Crystal; Symmetry; Case; Functional; Remark; Result; experimental value
monoclinic SnSi4C3Ge2; Cm; -; AM05; -; N(E) within ~0.4 eV of E_F 0.194 states/eV per atom; -
trigonal Ga3AlN3As; P3m1; V_Ga⁰ (next to 3 N), 32-atom cell, from the pure elements; DFT (LDA); doubtful: it includes the strain energy of another functional's geometry; formation enthalpy 0.33 eV; -
tetragonal chromium iron arsenide CrFeAs(100) slab; P4/nmm; 3.6 Å film; MACE-MPA-0 (machine-learned potential); -; specific surface energy 1.23 J/m2; -
trigonal thallium titanium fluoride Tl2TiF6; P-3m1; -; DFT (r2SCAN); -; "mass density 6.531 g cm⁻³; mean NN distance 2.107 Å; cell parameter a 5.923 Å; cell parameter along the c axis 4.776 Å; mean separation ⟨d⟩ between thallium and its 12 closest neighbors 3.014 Å"; a = 5.961, c = 4.856 Å (powder X-ray diffraction)